First-principles data

1. cesium potassium silver carbide Cs2KAg3C6 in C2/m, #12: r2SCAN hole effective mass mh* harmonically averaged over directions 1.007 m0, highest zone-center phonon frequency of the computed cell 2010 1/cm, alloy formation enthalpy from the P4/mmm parent compounds CsAgC2 and KAgC2 11.01 meV atom⁻¹
2. 2H-WS2, +1.2% shear strain between [0001] and [11-20]: r2SCAN+rVV10 strain energy Es 0.142 meV atom⁻¹, shear stress component 0.195 GPa
3. CsCl-type CoSi in Pm-3m, +1% uniaxial strain along [001]: PBEsol net magnetic moment μ 0.2 Bohr magnetons per atom
4. Ga2Al2N3P in Cmm2, #35: PBEsol average volume per atom 13 Å³ per atom
5. HgBe4Se2Te3 in R3m, #160: SevenNet-0 (machine-learned potential) stiffness matrix element C44 8.91 GPa, ν (Hill average) 0.400, isotropic aggregate VP 3.605 km s⁻¹, polycrystalline shear wave velocity 1.473 km s⁻¹, Debye temperature ΘD from the average sound velocity 175.3 K
6. Rb2Ga2SiGe in P-6m2, #187, +2% biaxial strain in the (0001) plane: r2SCAN calculated Eg (direct) 0.334 eV
7. beryllium zinc sulfide BeZn3S4 in I-42m, #121: HSE06 calculated bandgap energy 4.0 eV
8. CrB-type YSi in Cmcm, +1.5% biaxial strain in the (100) plane: HSE06 density of states within about 0.2 eV of the Fermi energy 0.428 states/eV per atom, mean magnitude of the group velocity on the Fermi surface 5.533 10⁵ m/s, strain energy Es 5.724 meV atom⁻¹, half-trace of the in-plane stress tensor (compression negative) 2.724 GPa
9. AlInGa2S4Se2 in P1: PBEsol (remark: doubtful: it relaxed to a cell whose proportions differ from the given one's by over 8%) static εr 11
10. emplectite CuBiS2, -0.8% uniaxial strain along [001]: PET-OMat-S+D3(BJ) (machine-learned potential) strain energy Es 0.231 meV atom⁻¹, σ (uniaxial, tension positive) -0.441 GPa
11. BaLaCd2Sn2 in P-3m1: PBEsol (remark: without LO-TO splitting) highest-frequency Γ mode without LO–TO splitting 157 1/cm
12. Hf3S2Se2Te2 in P3m1, #156: rVV10 density of states within about 0.2 eV of the Fermi energy 0.233 states/eV per atom, Hill-averaged shear modulus GH 20.50 GPa, E_Hill 51.00 GPa, stiffness matrix element C11 96.76 GPa, stiffness matrix element C12 19.67 GPa, stiffness matrix element C13 12.61 GPa
13. intermetallic BaLa2Ga3 in P4/mmm, #123: r2SCAN+SOC density of states within about 0.2 eV of the Fermi energy 0.644 states/eV per atom
14. Li2CuPS4 in I-4: LDA bulk elastic modulus 53 GPa
15. NaLi3Te2 in P-4m2: MACE-MPA-0 (machine-learned potential) formation enthalpy -1.0 eV per atom
16. NaBaAgPbSe4 in I-4, #82: SevenNet-0 (machine-learned potential) formation enthalpy -0.8 eV per atom
17. Al3BN2P2 in P-4m2: LDA (remark: without LO-TO splitting) highest-frequency Γ mode without LO–TO splitting 734 1/cm
18. intermetallic Zn4NiAu in P4/mmm, #123: LDA density of states within about 0.2 eV of the Fermi energy 0.296 states/eV per atom
19. Na2ZrCl6 in R-3: LDA stiffness matrix element C13 12.37 GPa, stiffness matrix element C33 32.00 GPa, stiffness matrix element C44 10.57 GPa, ν (Hill average) 0.281
20. Tl2H2I3Br in Fmm2, #42: rVV10 average volume per atom 32 Å³ per atom
21. intermetallic NbZn2 in I4/mmm, #139: r2SCAN+rVV10 formation enthalpy -0.1 eV per atom
22. ZnIn2SnO6 in R3: r2SCAN+rVV10 hole effective mass mh* harmonically averaged over directions 2.021 m0
23. iridium tin telluride IrSnTe4 in C2/m, #12, +1.5% uniaxial strain along [001]: rev-vdW-DF2 density of states within about 0.2 eV of the Fermi energy 0.468 states/eV per atom
24. LiNbO3-type MgTiO3 in R3c, +2% biaxial strain in the (10-10) plane: r2SCAN (remark: without LO-TO splitting) highest-frequency Γ mode without LO–TO splitting 784 1/cm [measured: unstrained MgTiO3 (R-3): highest zone-centre phonon = 714 cm⁻¹ (powder, 293 K, Raman spectroscopy)]
25. WMoAl2 in Pm: HSEsol calculated bandgap energy 0.0 eV
26. Ba2CN2BrI in Cm, #8, at 6 GPa: SOGGA average volume per atom 23 Å³ per atom
27. BaMgTe2 in R3m: PBEsol+D3(BJ) hole effective mass mh* harmonically averaged over directions 0.250 m0, Hill-averaged shear modulus GH 23.08 GPa, E_Hill 59.12 GPa, stiffness matrix element C11 64.98 GPa, stiffness matrix element C12 32.95 GPa
28. magnesium zinc oxide Mg3ZnO4 in C2/m, #12: PET-MAD-S 1.6 (machine-learned potential) lattice thermal conductivity (κxx + κyy + κzz)/3 at 300 K 13.21 W/(m K), mean κ_lat of the monoisotopic crystal at T = 300 K 13.73 W/(m K)
29. Nb3Sb in Pm-3n, -1.2% biaxial strain in the (110) plane: r2SCAN electrical resistivity at 300 K 63 μΩ-cm [measured: unstrained Nb3Sb (Pm-3n): resistivity = 70 μΩ cm (single crystal, 295 K, spot-welded leads)]
30. In4PAsSb2 in P-4m2, #115: SCAN+rVV10 average volume per atom 30 Å³ per atom
31. intermetallic NiAu2Zn in I-4m2, #119: BEEF-vdW average volume per atom 16 Å³ per atom
32. Al4NPAs2 in P-42m, #111, +1% biaxial strain in the (001) plane: PET-MAD-S 1.6 (machine-learned potential) average volume per atom 19 Å³ per atom